DFT results

| formula | space group | case | functional | remark | result | experiment |
|---|---|---|---|---|---|---|
| RuIr | P-6m2 | (11-20) surface, 8.1 Å film | GGA-PBE | - | density of states within about 0.2 eV of the Fermi level 1.508 states/eV per atom | - |
| Ti2WSi5Ge | C2, monoclinic | - | PET-OMAD-S (machine-learned potential) | - | bulk modulus 159 GPa | - |
| Tl2SeS | Ima2, orthorhombic | - | GGA-PBEsol | - | highest zone-centre vibration of the computed cell 266.7 cm⁻¹; energy of mixing from TlSe and TlS in the I4/mcm structure 4.075 meV/atom | - |
| Si4Ge3Sn | P3m1, trigonal | neutral germanium on the silicon site (next to 1 Ge and 3 Sn), cell size N_atoms = 32 | LAK | - | density of states within about 0.4 eV of the Fermi level 0.045 states/eV per atom | - |
| chalcopyrite MgSiN2(110) surface | - | 8.2 Å thin film | DFT-LDA | - | ionization energy 5.5 eV | - |
| LiBO2 | P21/c | (010) surface, 4.4 Å film | HSE06@PBE | doubtful: the cell's symmetry or starting geometry may have kept it from a lower structure | ionization energy 8.7 eV | - |
| InGa2Al3As6 | Cm, monoclinic | - | r2SCAN meta-GGA | doubtful: it includes the strain energy of another functional's geometry | formation energy -0.5 eV per atom | - |
| CaCd2As2 | P-3m1, trigonal | - | PET-MAD-S 1.6 (machine-learned potential) | - | volume 24 Å³ per atom | volume 23.99 Å³/atom (diffraction) |